With TM, we obtain for Hg<sub>2</sub>ZnSb<sub>2</sub> (space group P3m1, No. 156) ((0001) biaxial strain, ε = +0.5%) a calculated band gap of 0.00 eV. With DD-RSH-CAM, we obtain for tetragonal SrWO<sub>4</sub> (ε_[110] = -3%, uniaxial) a calculated band gap of 7.72 eV. Calculations on TaNi<sub>7</sub> (space group P-6m2, No. 187) with r2SCAN (remark: doubtful: the average over energy may be far from the value at the Fermi level itself, and can even change the other way) yield a density of states within about 0.2 eV of the Fermi level of 1.341 states/eV per atom. Calculations on TaNb<sub>2</sub>Co<sub>8</sub>Al (space group R3m, No. 160) (ε_[0001] = +1%, uniaxial) with PBEsol (remark: doubtful) yield a spin polarisation near the Fermi level of -3.62 %. With r2SCAN+SOC, we obtain for VIr3Ga2 (space group P4/mmm) (at 5 GPa) a density of states within about 0.2 eV of the Fermi level of 0.446 states/eV per atom. With WC, we obtain for RbPbBi (space group P6<sub>3</sub>mc, No. 186) a calculated band gap of 0.17 eV. With rev-vdW-DF2, we obtain for LaH<sub>2</sub>Br (space group R-3m, No. 166) a lowest optical phonon at the zone centre (negative if imaginary) of 41.37 cm⁻¹. With HSE12s, we obtain for HfPtS<sub>3</sub>Te (space group P3m1, No. 156) (ε_[0001] = +3%, uniaxial) a calculated band gap of 0.86 eV. Calculations on Mo<sub>2</sub>V<sub>2</sub>STe<sub>7</sub> (space group P3m1, No. 156) (ε_[0001] = +1%, uniaxial) with rev-vdW-DF2 yield a density of states within about 0.4 eV of the Fermi level of 0.499 states/eV per atom, a spin polarisation near the Fermi level of -9.20 %, a largest spin moment on one atom of 0.815 μB, an energy relative to the unstrained cell of 0.234 meV/atom and a uniaxial stress, positive in tension of 0.353 GPa. Calculations on ε-Fe2N-type W<sub>2</sub>C with PET-OMat-S (machine-learned potential) yield a volume of 12.7 Å³/atom. Calculations on Zr2Ti2IrCu (space group P4/mmm) with LDA (remark: doubtful: it includes the strain energy of another functional's geometry) yield a formation energy of -0.38 eV/atom. With M05-2X, we obtain for Ga7AlAs2Sb6 (space group Pm) a calculated band gap of 2.65 eV. Calculations on Sc<sub>3</sub>In (space group Pm-3m, No. 221) with r2SCAN yield a bulk modulus of 64 GPa. With SevenNet-0 (machine-learned potential), we obtain for Pt12Ni2Ru (space group I4/m) a lowest optical phonon at the zone centre (negative if imaginary) of 56.30 cm⁻¹. Calculations on SnCd<sub>4</sub>Se<sub>4</sub>Te (space group R3m, No. 160) ((0001) biaxial strain, ε = +1.6%) with r2SCAN yield a lattice constant a of 4.184 Å, a lattice constant c of 49.76 Å, a density of 6.680 g/cm³, a mean distance to the nearest neighbour of 2.899 Å, a shortest distance from Se to its first shell of neighbours of 2.847 Å and a longest distance from Se to its first shell of neighbours of 2.981 Å. Calculations on WMoAuAl5 (space group Pmm2) with PBEsol+DMFT yield a largest lasting moment of a d shell in the paramagnet of 0.093 μB, a largest instantaneous moment of a d shell of 1.674 μB and a mass enhancement of the quasiparticles of 1.052. Calculations on Sc5Rh4Cu (space group P4/mmm) with HSE06 yield a calculated band gap of 0.00 eV. Calculations on AuMnZrS4 (space group Imma) with PET-OMat-S (machine-learned potential) (remark: without LO-TO splitting) yield a highest zone-center phonon frequency of 355 cm-1. With PBEsol, we obtain for V2PtPdGa2 (space group P-6m2) (remark: not the ground state; doubtful) a bulk modulus of 186 GPa. Calculations on GaAl<sub>7</sub>Sb<sub>2</sub>As<sub>6</sub> (space group Pm, No. 6) with OFR2 yield a calculated band gap of 1.00 eV. Calculations on MnCo<sub>3</sub> (space group R-3m, No. 166) with PBEsol (remark: doubtful) yield a density of states within about 0.4 eV of the Fermi level of 1.429 states/eV per atom, a spin polarisation near the Fermi level of 36.89 % and a largest spin moment on one atom of 2.244 μB. In the lab, Co0.75Mn0.25 (alloy, Fm-3m) shows an ordered moment of 0.6 μB (for Co, average moment). With LDA, we obtain for LaIrPd (space group Imma, No. 74) ((001) biaxial strain, ε = +4.5%) a density of states within about 0.2 eV of the Fermi level of 0.631 states/eV per atom. Calculations on C8H18N2Te4 (space group C2/m) (+1.5% biaxial strain in the (100) plane, other dimensions held) with HSE12 yield a calculated band gap of 1.62 eV. With PBEsol+DMFT, we obtain for ScPd<sub>2</sub>Co (space group P4/mmm, No. 123) a largest lasting moment of a d shell in the paramagnet of 1.542 μB, a largest instantaneous moment of a d shell of 1.788 μB and a mass enhancement of the quasiparticles of 5.559.